At the HSE06 hybrid DFT level, a Hf-for-Nb substitution (Hf_{Nb}) in Nb2CSi in P6_3/mmc, No. 194 (1 of 16 replaced) shows a density of states N(E) averaged over approximately EF ± 0.4 eV of 0.292 states/eV per atom.
According to BEEF-vdW, La3FeGa3Ge2 in P31m has a density of states N(E) averaged over approximately EF ± 0.4 eV of 0.558 states/eV per atom.
According to TM, a neutral Ni-on-In antisite (Ni_{In}) (next to 6 In, 2 Ni and 6 Rh) in Rh5NiIn6 in P2/m, No. 10 (24-atom host supercell) has a density of states N(E) averaged over approximately EF ± 0.4 eV of 0.526 states/eV per atom.
According to HSEsol, a neutral missing Cu atom (v_{Cu}) (5-fold site) in Ca2Cu3ZnGe4 in P-4m2, No. 115 (30-atom host supercell) has a density of states N(E) averaged over approximately EF ± 0.4 eV of 0.285 states/eV per atom.
According to MS0, a Pb-for-Mo substitution (Pb_{Mo}) in B2 Mo0.5W0.5 (doped with 12.5% lead) has a density of states N(E) averaged over approximately EF ± 0.4 eV of 0.510 states/eV per atom.
According to DFT-LDA, an O-for-N substitution (O_{N}) in filled β-Mn-type Mo3Ni2N (1 of 4 replaced) (remark: doubtful: the average over energy may be far from the value at the Fermi level itself, and can even change the other way) has a density of states N(E) averaged over approximately EF ± 0.4 eV of 0.622 states/eV per atom.
According to HSE06 hybrid DFT, a Mg-for-Zn substitution (Mg_{Zn}) in TiAuZnGa in Pmmm, No. 47 (1 of 8 replaced) has a density of states N(E) averaged over approximately EF ± 0.4 eV of 0.462 states/eV per atom.
In the lab, MnAlGe (P4/nmm) shows an ordered moment of 1.4 μB (powder, for Mn, neutron diffraction). At the HISS level, Cu2Sb-type MnAlGe shows a density of states N(E) averaged over approximately EF ± 0.4 eV of 0.259 states/eV per atom, a spin polarization around the Fermi energy of -9.77 % and a largest atomic spin magnetic moment of 4.050 μ_B.
According to optB86b-vdW, NbW3S5Te3 in P3m1, No. 156 has a density of states N(E) averaged over approximately EF ± 0.4 eV of 0.286 states/eV per atom.
According to DFT (PBEsol), SrCa3Pt in Pm-3m, No. 221 has a density of states N(E) averaged over approximately EF ± 0.4 eV of 0.670 states/eV per atom.
At the DFT (PBEsol) level, a neutral Ti-on-Zr antisite (Ti_{Zr}) in Zr2Ti3Al in P-62c, No. 190 (36-atom host supercell) shows a density of states N(E) averaged over approximately EF ± 0.4 eV of 1.233 states/eV per atom.
According to optB88-vdW, Hf3Ge2 in P4/mbm has a density of states N(E) averaged over approximately EF ± 0.4 eV of 0.674 states/eV per atom.